Computed values

crystal & symmetry & theory & mean atomic volume [Å^3/atom] & measured \\
\hline
cubic NO2 & Im-3 & MACE-MPA-0+D3(BJ) (machine-learned potential) & 14.5 & volume 12.94 Å³/atom (100 K, diffraction) \\